First-principles data

Crystal	Symmetry	System	Theory	Remark	Result	expt.
MgZn3O4	P3m1	-	PBE0+D3(BJ)	-	theoretical direct band gap 3.535 eV	Mg0.25Zn0.75O (alloy, wurtzite, P63mc): band gap = 3.8 eV (film, 300 K, optical absorption)
AuAgZn2	Fm-3m	(001) plane strained biaxially by +2.4%, remaining dimensions unchanged	PBEsol	-	mean NN distance 2.745 Å; shortest Au–neighbor distance in the first coordination shell 2.745 Å; longest Au–X distance (X = first-shell neighbor) 2.745 Å	-
W4S3Se2Te3	Pm	-1.5% biaxial strain in the (001) plane	r²SCAN+rVV10	-	theoretical bandgap energy 0.00 eV	-
TiTaCSi	R3m	-	LDA	-	D(E) averaged from about 0.2 eV below to about 0.2 eV above EF 0.610 states/eV per atom; mean Fermi velocity ⟨vF⟩ 4.260 10⁵ m/s	-
HfSi5C5Sn	P3m1	at 5 gigapascals	PBE	-	theoretical bandgap energy 0.00 eV	-
Re2SSe3	P3m1	-	PBE+D3(BJ)	-	V/N 18.4 Å^3/atom	-
BiMnPbO5	C2/m	-	PBE+U	-	V/N 15.6 Å^3/atom	-
TaN	P6_3/mmc	same cell size and shape as MoN	PBEsol	-	D(E) averaged from about 0.2 eV below to about 0.2 eV above EF 0.264 states/eV per atom; mean Fermi velocity ⟨vF⟩ 4.976 10⁵ m/s	-
L12 MnZn3	-	-	PET-OMat-S (machine-learned potential)	not the ground state	polycrystalline shear modulus in the Voigt-Reuss-Hill approximation 72.18 GPa; aggregate Young's modulus Y (VRH) 189.5 GPa; C11 213.6 GPa; C12 145.8 GPa; C44 119.0 GPa; VRH Poisson's ratio 0.312	-
SnZnSeTe	P3m1	-	r2SCAN	-	V/N 33.2 Å^3/atom	-
CoNi4Cu5	P-6m2	-1.5% isotropic strain within the (0001) plane	AM05	-	magnetic moment 0.16 μB per atom	-
InGa4AlN6	P3m1	-3% uniaxial strain along [0001]	PBEsol	-	directionally averaged hole effective mass (harmonic mean) 0.679 m_e; energy relative to the unstrained structure 10.98 meV/atom; uniaxial stress (+ tensile, − compressive) -9.582 GPa	-